- tetragonal GaPt₂Mn in P4/mmm, tetragonal: SevenNet-0 (machine-learned potential) (remark: not the ground state) volume 15.1 Å³ per atom
- rhombohedral InAg₂NaCl₆ in R3, rhombohedral, -3% equibiaxial strain in (0001): HISS calculated smallest direct gap 3.974 eV
- orthorhombic SiO₂ (silicon dioxide) in C222₁, orthorhombic, at 6 GPa: DD-r2SCANH calculated smallest direct gap 10.45 eV [experiment: SiO2 (P42/mnm) at ambient pressure: optical gap = 8.75 eV (single crystal, 290 K, optical absorption threshold)]
- monoclinic ordered Mg₀.₄Cd₀.₂Hg₀.₂Zn₀.₂Te in Cm, monoclinic: LDA volume 32.1 Å³ per atom
- monoclinic ordered Sc₀.₂₅In₀.₂₅Al₀.₅N in P2/m, monoclinic, -1% equibiaxial strain in (001): HSE06 calculated smallest direct gap 3.172 eV
- rhombohedral ordered Ga₀.₃₇₅Al₀.₆₂₅As in R3m, rhombohedral: PBEsol lowest optical phonon at the zone centre (negative if imaginary) 32.35 cm⁻¹, mean lattice thermal conductivity at 300 K 31.06 W/(m K), lattice thermal conductivity across the c axis at 300 K 34.42 W/(m K), lattice thermal conductivity along the c axis at 300 K 24.36 W/(m K), mean lattice thermal conductivity at 300 K with a single isotope of each element 31.34 W/(m K)
- orthorhombic ordered BaPdSi₀.₅Ge₂.₅ in Amm2, orthorhombic: OFR2 volume 20.9 Å³ per atom
- hexagonal ordered Mg₀.₂₅Cd₀.₇₅B₂ in P6/mmm, hexagonal: HSE06 density of states within about 0.4 eV of the Fermi level 0.166 states/eV per atom, energy of mixing from MgB2 and CdB2 in the P6/mmm structure 6.782 meV/atom
- trigonal Sn₂Cu₂LaBa in P3̄m1, trigonal: r2SCAN calculated band gap 0.00 eV
- tetragonal Re₃Nb in P4₂/mmc, tetragonal: HSE06 volume 15.3 Å³ per atom
- monoclinic IrAlLi₂O₄ in P2/m, monoclinic, -1% equibiaxial strain in (100): vdW-DF-cx energy relative to the unstrained cell 2.211 meV/atom, mean in-plane stress, positive in tension -4.023 GPa
- cubic ordered Ta₀.₅Nb₀.₅Cr₂ in F4̄3m, cubic: r2SCAN density 9.727 g/cm³, mean distance to the nearest neighbour 2.581 Å, lattice constant a 6.904 Å, mean distance from the Ta site to its 16 nearest neighbours 2.894 Å
- rhombohedral ordered In₀.₇₅Ga₀.₂₅P₀.₂₅As₀.₇₅ in R3m, rhombohedral: MACE-MPA-0 (machine-learned potential) volume 27.6 Å³ per atom
- LiAg2SO4F in P-42m: BLYP formation energy -1.23 eV per atom
- monoclinic AlCsTe₂ in C2/c, monoclinic: LDA calculated band gap 1.89 eV
- tetragonal SnPb₂SrTe₄ in P4/mmm, tetragonal: MACE-MPA-0 (machine-learned potential) shear modulus (Hill average) 20.02 GPa, Young's modulus (Hill average) 51.05 GPa, elastic constant C11 64.43 GPa, elastic constant C12 36.85 GPa, elastic constant C13 11.60 GPa, elastic constant C33 91.06 GPa
- tetragonal AgRuLa₂C in P4/mmm, tetragonal: SevenNet-0 (machine-learned potential) formation energy -0.26 eV per atom
- M-yttrium tantalate: HSE06 (remark: without LO-TO splitting) highest zone-center phonon frequency 831 cm⁻¹ [experiment: highest zone-centre phonon = 825 cm⁻¹ (powder, Raman at room temperature)]
- tetragonal GaRh₂BaAs in I4mm, tetragonal: r2SCAN+D3(BJ)-ATM+SOC density of states within about 0.4 eV of the Fermi level 0.314 states/eV per atom
- tetragonal Zn₆ScY in P4/mmm, tetragonal: PBEsol (remark: without LO-TO splitting) highest zone-center phonon frequency 262 cm⁻¹
- rhombohedral SnPbSc₂O₆ in R3, rhombohedral: DD-r2SCANH calculated smallest direct gap 4.277 eV
- KF in Fm-3m, +0.8% biaxial strain in the (111) plane: r2SCAN volume 18.9 Å³ per atom [experiment: unstrained KF (Fm-3m): volume = 19.11 Å³/atom (diffraction)]
- rhombohedral ordered Cd₀.₇₅Mg₀.₂₅S₀.₂₅Te₀.₇₅ in R3m, rhombohedral: r2SCAN volume 32.3 Å³ per atom
- orthorhombic AgLiAu₆ in Cmmm, orthorhombic, +0.75% axial strain in the [010] direction: PBEsol volume 16.5 Å³ per atom